Simulation summary

We ran DFT-PBEsol on Ni$_{3}$PtAl$_{4}$ (Pmmm, orthorhombic) (on the lattice of Ru3PtAl4) and found that its lowest optical phonon at the zone centre (negative if imaginary) is 41.40 cm⁻¹.
We ran DFT-PBEsol on Mg$_{2}$AgInSe$_{4}$ (I$\bar{4}$2m, tetragonal) (+1.5% biaxial strain in the (100) plane) and found that its volume is 27 Å³/atom.
We ran DFT-PBEsol on In$_{2}$Al$_{2}$NP$_{3}$ (Pmm2, orthorhombic) (-3% uniaxial strain along [010]) and found that its lowest optical phonon at the zone centre (negative if imaginary) is 62.06 cm⁻¹.
When monoclinic ZrO2 (P21/c) is calculated with rigid-ion Morse (force field), the volume is 12 Å³/atom. Experiment gives it a volume of 11.73 Å³/atom (298 K, diffraction).
We ran hybrid DFT (HSE06) on rhombohedral potassium metaniobate and found that its calculated band gap is 3.5 eV.
We ran LAK on InGaPSb (P3m1, trigonal) (-1% biaxial strain in the (0001) plane) and found that its density of states within about 0.2 eV of the Fermi level is 0.098 states/eV per atom.
When TiIrAg2 (P4/mmm) is calculated with PET-OMat-S (machine-learned potential), the volume is 16 Å³/atom.
We ran DFT (r2SCAN) on CrRh$_{4}$CuGa$_{2}$ (P4/mmm, tetragonal) (at 10 GPa) and found that its magnetic moment is 0.0 μB/atom.
We ran TASK on Mg3BN3 (P4/mmm) (started as P4/mmm) and found that its calculated band gap is 1.4 eV.
We ran LAK on GaAl3N4 (P-43m) (+0.75% biaxial strain in the (001) plane) and found that its energy relative to the unstrained cell is 1.072 meV/atom and its mean in-plane stress, positive in tension is 2.219 GPa.
We ran DFT (r2SCAN) on Ti$_{3}$HfC$_{2}$N$_{2}$ (Cmmm, orthorhombic) and found that its formation energy is -1.5 eV/atom.
When TiPt$_{3}$ (I4/mmm, tetragonal) is calculated with DFT (LDA), the volume is 15 Å³/atom. In experiments on TiPt3 (P-3m1), the volume is 14.61 Å³/atom (diffraction).
When FeBe$_{3}$ (P4/mmm, tetragonal) (+1.6% uniaxial strain along [110]) is calculated with hybrid DFT (HSE06) (remark: not the ground state; doubtful: it relaxed to a cell whose proportions differ from the given one's by over 8%), the volume is 9 Å³/atom.
When Ti$_{2}$PtS$_{4}$Se$_{2}$ (P3m1, trigonal) is calculated with rVV10, the lowest optical phonon at the zone centre (negative if imaginary) is 25.10 cm⁻¹.
When V6PtGa (Pm-3) is calculated with PET-OMat-S (machine-learned potential), the volume is 14 Å³/atom.
We ran DFT-PBEsol on rutile MgF2 (P42/mnm) (started as Pnnm) and found that its volume is 11 Å³/atom. In the lab, it shows a volume of 10.73 Å³/atom (diffraction).
When LaBi2O4I (P4/mmm) is calculated with DFT (r2SCAN), the volume is 20 Å³/atom. Measurements on it find a volume of 19.32 Å³/atom (diffraction).
When MgCu (P4/mmm, tetragonal) (on the lattice of MgNi) is calculated with HSEsol, the calculated band gap is 0.0 eV.
We ran DFT (r2SCAN) on KTl$_{2}$InBr$_{4}$ (P2/m, monoclinic) (-1.6% biaxial strain in the (100) plane) and found that its longest distance from Br to its first shell of neighbours is 3.350 Å and its strain normal to the (100) plane is 2.284 %.
When ordered Ga$_{0.5}$Al$_{0.5}$N (Pmmn, orthorhombic) (at 4 GPa) is calculated with PET-MAD-S 1.6 (machine-learned potential), the mean lattice thermal conductivity at 300 K is 17.79 W/(m K) and the mean lattice thermal conductivity at 300 K with a single isotope of each element is 17.89 W/(m K).
We ran DFT (r2SCAN) on Al5N2SbP2 (Cm) and found that its volume is 17 Å³/atom.
When LiTaOsSn (F$\bar{4}$3m, cubic) is calculated with DFT-PBEsol, the electron effective mass is 0.42 m_e.
We ran DFT-PBEsol on Al$_{2}$CS (I$\bar{4}$2d, tetragonal) and found that its volume is 15 Å³/atom.
We ran B1WC on Mg$_{2}$SnTe$_{2}$Se$_{2}$ (P2, monoclinic) (at 6 GPa) and found that its volume is 26 Å³/atom.